HSE06 run on CaGe2O5 (space group P-1), Br substituting for O (site 1 of 5), 1 in 20 (remark: doubtful: a missing or small moment may come from starting with too little spin, or none) finished: calculated widest gap in the density of states around EF = 3.365 eV, calculated electronic gap between occupied and empty levels = 0.000 eV
HSEsol run on BaLa2FeS5 (space group I4/mcm) (remark: doubtful) finished: calculated widest gap in the density of states around EF = 1.328 eV
LDA run on BaGe₂ (space group Pnma), point defect La_Ba (9-fold site), on 1 of 16 sublattice sites finished: calculated widest gap in the density of states around EF = 0.319 eV, calculated electronic gap between occupied and empty levels = 0.000 eV; vs experiment: undoped BaGe2 (orthorhombic, Pnma): band gap = 1.0 eV
HSE06 run on In₂Ga₄AsSb₅ (space group P3m1), point defect Se_Sb (site 3 of 5), on 1 of 15 sublattice sites finished: calculated widest gap in the density of states around EF = 0.296 eV, calculated electronic gap between occupied and empty levels = 0.000 eV
GW (G₀W₀@r²SCAN) run on SrMg₂CrN₄ (space group Pmn2₁) finished: calculated widest gap in the density of states around EF = 3.270 eV, calculated electronic gap between occupied and empty levels = 3.270 eV
LDA run on chalcopyrite ZnSiP₂ (space group I4̄2d) finished: calculated widest gap in the density of states around EF = 1.184 eV, calculated electronic gap between occupied and empty levels = 1.184 eV; vs experiment: band gap = 2.07 eV (chalcopyrite)
HSE06 run on LiVF₆ (space group C2/m), point defect O_F (site 2 of 2), with 4.17% oxygen (remark: doubtful) finished: calculated widest gap in the density of states around EF = 3.199 eV
GW (G₀W₀@HSE06) run on ZnIn₂MnO₆ (space group R3), point defect Pb_In (site 1 of 2), on 1 of 8 sublattice sites (remark: doubtful) finished: calculated widest gap in the density of states around EF = 1.730 eV
HSE06 run on TaNbO₅ (space group C2), point defect Cl_O (site 1 of 6), on 1 of 20 sublattice sites (remark: doubtful: a missing or small moment may come from starting with too little spin, or none) finished: calculated widest gap in the density of states around EF = 3.853 eV, calculated electronic gap between occupied and empty levels = 0.000 eV
RS-DDH run on Li4SSe (space group P4/mmm), P substituting for S, 1 in 4 finished: calculated widest gap in the density of states around EF = 1.607 eV, calculated electronic gap between occupied and empty levels = 1.167 eV, total spin moment ms of the cell = 1 Bohr magnetons, largest local spin magnetic moment μ_spin = 0.326 Bohr magnetons
HSE06 run on ScOI, point defect S_O (site 2 of 2) in a sheet, on 1 of 8 sublattice sites finished: calculated widest gap in the density of states around EF = 3.035 eV, calculated electronic gap between occupied and empty levels = 3.035 eV
r²SCAN run on alpha-KLuW₂O₈, neutral point defect v_Lu, 48-atom supercell finished: calculated widest gap in the density of states around EF = 2.460 eV, calculated electronic gap between occupied and empty levels = 0.000 eV
HISS run on Y₃Sc₅N₈ (space group C2/m), point defect As_N (site 1 of 4), on 1 of 16 sublattice sites finished: calculated widest gap in the density of states around EF = 1.128 eV, calculated electronic gap between occupied and empty levels = 1.128 eV
HSE12 run on CaAgAsO₄ (space group I4̄), neutral point defect Ag_As, 28-atom supercell finished: calculated widest gap in the density of states around EF = 2.160 eV, calculated electronic gap between occupied and empty levels = 1.010 eV
HSE06 run on MgP2 (space group Pna21), Se substituting for P (site 2 of 2), 1 in 16 finished: calculated widest gap in the density of states around EF = 1.072 eV, calculated electronic gap between occupied and empty levels = 0.000 eV
r²SCAN run on GaAl₂BP₄ (space group Amm2), point defect Si_Al, on 1 of 8 sublattice sites finished: calculated widest gap in the density of states around EF = 1.180 eV, calculated electronic gap between occupied and empty levels = 0.000 eV
HSE06 run on Pb5SnSSe5 (space group P1) finished: calculated widest gap in the density of states around EF = 0.646 eV, calculated electronic gap between occupied and empty levels = 0.646 eV
HSE06 run on Al₃P₂As (space group Pm), point defect Ga_Al (site 5 of 6), on 1 of 12 sublattice sites finished: calculated widest gap in the density of states around EF = 1.970 eV, calculated electronic gap between occupied and empty levels = 1.970 eV
HSE06 run on ordered Cd₀.₅Hg₀.₂₅Zn₀.₂₅Te (space group P4̄2m), neutral point defect Te_Hg, 32-atom supercell (remark: doubtful) finished: calculated widest gap in the density of states around EF = 1.269 eV, calculated electronic gap between occupied and empty levels = 1.269 eV
r²SCAN+rVV10 run on hexagonal perovskite Ba₅Nb₄O₁₅, point defect Re_Nb (6-fold site), on 1 of 4 sublattice sites finished: calculated widest gap in the density of states around EF = 1.575 eV, calculated electronic gap between occupied and empty levels = 0.000 eV; vs experiment: undoped Ba5Nb4O15 (P-3m1): band gap = 3.91 eV (powder, diffuse reflectance onset)
RS-DDH run on Ag₃AsS₄ (space group I4̄2m) finished: calculated widest gap in the density of states around EF = 1.400 eV, calculated electronic gap between occupied and empty levels = 1.400 eV
r²SCAN+SOC run on In₅AlAs₆ (space group Pm) finished: calculated widest gap in the density of states around EF = 0.317 eV, calculated electronic gap between occupied and empty levels = 0.317 eV
HISS run on SnTeS₄, point defect Ta_Sn in a sheet, on 1 of 12 sublattice sites (remark: doubtful) finished: calculated widest gap in the density of states around EF = 0.944 eV
GW (G₀W₀@r²SCAN) run on RbSe (space group P31m), K incorporated on the Rb sublattice (site 1 of 2), site fraction 1/18 finished: calculated widest gap in the density of states around EF = 2.947 eV, calculated electronic gap between occupied and empty levels = 2.947 eV